When As1 B2 Sb1 (R3m) is calculated with HSE06@PBE, the calculated energy gap is 1.24 eV.

When D022 vanadium trialuminide (+3% biaxial strain parallel to (001)) is calculated with PBEsol, the average vF is 2.079 10⁵ m/s, the ΔE vs. the undeformed cell is 23.76 meV per atom and the half-trace of the in-plane stress tensor (compression negative) is 8.233 GPa.

When B2 LiMg is calculated with PBEsol, the bulk resistivity at room temperature is 6.8 μΩ·cm.

We ran PBEsol on Al1 Cu1 Ni1 Ta1 (P4mm) and found that its minimum optical phonon frequency ω_min at the Γ point (imaginary modes negative) is 137.8 cm-1, its phonon-limited basal-plane resistivity at 300 K is 17.17 μΩ·cm, its c-axis electron-phonon resistivity at 300 K is 23.43 μΩ·cm, its total EPC strength λ is 0.618 and its electron mean free path at 300 K is 5.342 nm.

We ran PET-OMat-S (machine-learned potential) on C1 Nb2 Zr1 (P63/mmc) and found that its ΔEf is -0.30 eV/atom.

When rock-salt KCl (Fm-3m) is calculated with r2SCAN, the volume is 31.0 Å³ per atom. Measurements on it find a volume of 30.94 Å³/atom (diffraction).

When MgAgSb (F-43m) is calculated with LDA, the electronic DOS in a window of about ±0.4 eV centered on the Fermi energy is 0.163 states/eV per atom.

When L11 PtCu (R-3m) (+2% biaxial strain in the (0001) plane) is calculated with PET-MAD-S 1.6 (machine-learned potential), the volume is 13.9 Å³ per atom.

When sphalerite-type cadmium selenide (+0.8% biaxial strain parallel to (001)) is calculated with PBE+D3(BJ), the volume is 28.8 Å³ per atom. Experimentally, unstrained CdSe (P63mc) has a volume of 28.05 Å³/atom (diffraction).

When antifluorite K2O (Fm-3m) is calculated with WC, the volume is 21.2 Å³ per atom. Measurements on it find a volume of 22.22 Å³/atom (diffraction).

When C2 Si1 Ti1 (P3m1) (+1.5% uniaxial strain parallel to [11-20]) is calculated with PBEsol, the Voigt-Reuss-Hill Poisson ratio ν_VRH is 0.305, the polycrystalline longitudinal sound velocity is 8.738 km/s, the transverse sound velocity vt of the polycrystalline aggregate is 4.629 km/s and the θD from elastic constants is 682.2 K.

We ran r2SCAN on D03 LaMg3 and found that its volumetric mass density is 3.334 g/cc, its mean distance to the closest neighbouring atom is 3.248 angstrom, its cell parameter a is 7.500 angstrom and its average distance from the Mg site to its 8 nearest neighbors is 3.248 angstrom. When LaMg3 (Fm-3m) is measured, a = 7.49 Å (DO3).